With r²SCAN, we obtain for AlGe2Sb (I-42d) (constrained to the GaGe2Sb lattice) (remark: without LO-TO splitting) a highest phonon wavenumber at q = 0 (without LO–TO splitting) of 375 cm^-1.
Calculations on BaO (P6_3/mmc) (wurtzite starting geometry) with PBEsol (remark: without LO-TO splitting) yield a highest phonon wavenumber at q = 0 (without LO–TO splitting) of 253 cm^-1. As measured, BaO (Fm-3m) has a highest zone-centre phonon of 146 cm⁻¹ (infrared TO mode).
With SG4, we obtain for ScZrSi2Bi2 (P4mm) (remark: without LO-TO splitting) a highest phonon wavenumber at q = 0 (without LO–TO splitting) of 315 cm^-1.
With PET-MAD-S 1.6 (machine-learned potential), we obtain for LaBaF5 (C2/c) (remark: without LO-TO splitting) a highest phonon wavenumber at q = 0 (without LO–TO splitting) of 407 cm^-1.
Calculations on LaMgGe2 (P4/mmm) (constrained to the MgLaSn2 lattice) with r²SCAN (remark: without LO-TO splitting) yield a highest phonon wavenumber at q = 0 (without LO–TO splitting) of 173 cm^-1.
Calculations on VSb2 (I4/mcm) ((110) biaxial strain, ε = -3%) with HSE06 (remark: without LO-TO splitting) yield a highest phonon wavenumber at q = 0 (without LO–TO splitting) of 302 cm^-1.
Calculations on CaBa2Sb2 (P-3m1) with PET-MAD-S 1.6 (machine-learned potential) (remark: without LO-TO splitting) yield a highest phonon wavenumber at q = 0 (without LO–TO splitting) of 139 cm^-1.
With r²SCAN, we obtain for LiNbO3-type ZnTiO3 (R3c) (remark: without LO-TO splitting) a highest phonon wavenumber at q = 0 (without LO–TO splitting) of 783 cm^-1.
With HSE06, we obtain for ZrCaO3 (Pm-3m) (constrained to the CaGeO3 lattice) (remark: without LO-TO splitting) a highest phonon wavenumber at q = 0 (without LO–TO splitting) of 1054 cm^-1.
With MACE-MPA-0 (machine-learned potential), we obtain for AgTiHf (P4/nmm) (remark: without LO-TO splitting) a highest phonon wavenumber at q = 0 (without LO–TO splitting) of 267 cm^-1.
Calculations on CuMoFr2I6 (Fm-3m) (0.5 GPa) with BEEF-vdW (remark: not the ground state; without LO-TO splitting) yield a highest phonon wavenumber at q = 0 (without LO–TO splitting) of 152 cm^-1.
Calculations on Zn2PtBaSi (I4mm) with vdW-DF3-opt2 (remark: without LO-TO splitting) yield a highest phonon wavenumber at q = 0 (without LO–TO splitting) of 302 cm^-1.
Calculations on ordered Ge0.5Si2.5C (Pmm2) with HSE06 (remark: without LO-TO splitting) yield a highest phonon wavenumber at q = 0 (without LO–TO splitting) of 697 cm^-1.
With PBEsol, we obtain for BiTi2 (I4/mmm) (remark: without LO-TO splitting) a highest phonon wavenumber at q = 0 (without LO–TO splitting) of 272 cm^-1.
With PBEsol, we obtain for SnO2 (P1) (remark: without LO-TO splitting) a highest phonon wavenumber at q = 0 (without LO–TO splitting) of 835 cm^-1. As measured, SnO2 (rutile, P42/mnm) has a highest zone-centre phonon of 776 cm⁻¹ (single crystal, B2g, Raman).
Calculations on ordered Ta2Mo0.5W2.5 (P4/mmm) with PET-OMAD-S (machine-learned potential) (remark: without LO-TO splitting) yield a highest phonon wavenumber at q = 0 (without LO–TO splitting) of 237 cm^-1.